First-principles data

Crystal & Space group & System & Functional & Remark & Result & experiment \\
\hline
ZrTiCrN$_3$ (110) & I4mm & slab thickness = 8.7 Å & LDA & - & WF 3.06 eV & - \\
thortveitite-type Sc2Ge2O7 & C2/m & W substituting for Sc, 1 in 8 & GGA-PBEsol & doubtful: two programs disagree under PBEsol & highest spin moment of any atom 1.441 μ_B & - \\
Bi$_3$SbSi$_6$S$_{18}$ & P3 & - & HSE06 & - & calculated band gap 2.87 eV & - \\
Ti2MoRu & P4/mmm & neutral C interstitial, 32-atom cell & v2-sregTM & - & DOS within ~0.4 eV of E$_F$ 0.764 states/eV per atom & - \\
TeO3 & R-3c & Mn substituting for Te, 12.5% Mn & HSE06 & - & calculated largest gap near E$_F$ 2.037 eV; calculated energy of the lowest unoccupied state relative to the highest occupied state 0.440 eV; total spin moment per cell 1 μ_B; highest spin moment of any atom 2.624 μ_B & undoped TeO3 (VF3-type rhombohedral (phase I, beta-TeO3), R-3c): band gap 3.25 eV (powder) \\
CuFeSb & - & (100) film, about 8 Å thick, with Ag for the outermost Cu & r²SCAN & - & WF 4.54 eV & - \\
AlGaNa$_2$O$_4$ & I$\bar{4}$ & - & LDA & - & calculated band gap 3.42 eV & - \\
Sc4GaN5 & Immm & (010) surface, 4.5 Å film & r²SCAN & - & electron affinity 2.47 eV & - \\
Al$_3$Pd$_2$RhHf$_3$ & P$\bar{6}$2m & - & PET-OMAD-S (machine-learned potential) & - & average volume per atom 16.9 Å3/atom & - \\
WTi & R3 & neutral interstitial O atom (O$_\text{i}$), 32-atom cell, W-rich growth conditions & MS-B86bl & doubtful: it includes the strain energy of another functional's geometry & formation energy -2.38 eV & - \\
Sn$_5$Ni$_5$NbZr$_4$ & R3m & Ge-for-Sn substitution (Ge$_\text{Sn}$) (site 5 of 5), 1 out of 15 & rev-vdW-DF2 & doubtful: it includes the strain energy of another functional's geometry & substitutional energy -0.32 eV & - \\
Pt$_2$Sc$_3$ & - & (10$\bar{1}$0)-cut slab, around 12 angstroms thick, outermost platinum swapped out for silver & GGA-PBEsol & - & WF 3.84 eV & - \\
Co$_7$Fe & Fm$\bar{3}$m & neutral Fe-on-Co antisite defect (Fe$_\text{Co}$) (next to 12 Co), supercell of 32 atoms & LDA & - & DOS within ~0.4 eV of E$_F$ 1.288 states/eV per atom; near-E$_F$ spin polarization -39.67 %; total spin moment per cell 55.67 μ_B; highest spin moment of any atom 2.620 μ_B & - \\
AlIn$_5$N$_3$P$_3$ & P3m1 & neutral interstitial F atom (F$_\text{i}$), supercell of 36 atoms & r²SCAN & - & largest displacement of a host atom 0.111 Å & - \\
Heusler GaNi$_2$Ta (110) & - & slab thickness = 10.4 Å & SevenNet-l3i5 (machine-learned potential) & - & surface energy per unit area 1.47 J/m2 & - \\
PdSiS3 & C2/m & Sb substituting for Pd, 1 in 6 & mTASK & - & total spin moment per cell 1 μ_B; highest spin moment of any atom 0.511 μ_B & - \\
Ga$_3$InAs$_3$Sb & P3m1 & Al-for-Ga substitution (Al$_\text{Ga}$) (next to 1 As and 3 Sb), 1 out of 12 & r²SCAN & - & substitutional energy -0.12 eV & - \\
AuAsTe (010) & Cm & slab thickness = 8.0 Å & GGA-PBEsol & - & WF 4.57 eV & - \\
MnFe5Co6 & C2/m & - & r²SCAN & - & DOS within ~0.4 eV of E$_F$ 0.260 states/eV per atom; near-E$_F$ spin polarization 4.75 %; highest spin moment of any atom 3.446 μ_B & - \\
AlGa$_2$NP$_2$ & Cm & Zn-for-Ga substitution (Zn$_\text{Ga}$) (site 1 of 4), 1 out of 12 & r²SCAN+SOC & - & substitutional energy 0.65 eV & - \\
TiPd8 & I4/mmm & (001) surface, 3.9 Å film & r²SCAN & - & WF 4.87 eV & - \\
In$_4$Ni$_2$Sc$_3$ & P$\bar{6}$ & neutral vacancy on the Ni sublattice (V$_\text{Ni}$) (9-fold site), supercell of 27 atoms & LDA & - & DOS within ~0.4 eV of E$_F$ 0.533 states/eV per atom & - \\
MnCuCs$_2$I$_3$Cl$_3$ & Fmm2 & - & M06-SX & doubtful: it includes the strain energy of another functional's geometry & ΔE$_{mix}$ vs. I4/mmm Cs$_2$CuMnCl$_6$ and I4/mmm Cs$_2$CuMnI$_6$ 6.214 meV atom⁻¹ & - \\
Pt$_2$Ta (001) & I4/mmm & slab thickness = 16.8 Å & r²SCAN+SOC & - & DOS within ~0.2 eV of E$_F$ 0.473 states/eV per atom & - \\